Computed values

crystal, space group, case, observed, functional, result
Ga5Al10Sb8As7, C2, -, -, "r2SCAN+rVV10 with the gap of HSE06, with independent particles", largest principal value of the long-wavelength refractive index n∞ 3.19; single-oscillator energy E0 4.1 eV
PbSn, Immm, -, -, r2SCAN+rVV10, magnetic moment per atom 0.00 Bohr magnetons per atom
Na6MgAl4CrO12, Pc, -, -, r2SCAN+U, formation enthalpy -2.62 eV/atom
Cs3GeK, "I-43m, cubic", -, -, r2SCAN, mean atomic volume 78.0 Å^3/atom
B2BeCN4(010) slab, "Cm, monoclinic", -, -, r2SCAN+rVV10, γ_surf 2.70 J/m^2
Cr4CuInS8, "F-43m, cubic", -, "ordered moment 2.54 μB (A-site ordered spinel (breathing pyrochlore), for Cr, 2 K, powder neutron diffraction)", r2SCAN, largest local moment 2.70 Bohr magnetons; magnetisation μ0M 0.00 T; ferromagnetic stabilization energy relative to the lowest competing magnetic order -5 meV per magnetic atom
Ni6O8Pt, "Fm-3m, cubic", temperature: 300, -, Boltzmann equation in r2SCAN+U, "r2SCAN+U BTE mode-averaged phonon linewidth normalized by frequency at room temperature 1.89 %; relative contribution of phonon coherences to the lattice thermal conductivity at room temperature (BTE, r2SCAN+U) 2.40 %"
Au2SbSn, "Pmmn, orthorhombic", -, -, r2SCAN, volumetric mass density 11.26 g/cm3; ΔE vs. competing phases 30 meV atom⁻¹; E_coh 3.22 eV/atom; density of states at the Fermi level 0.40 per eV per atom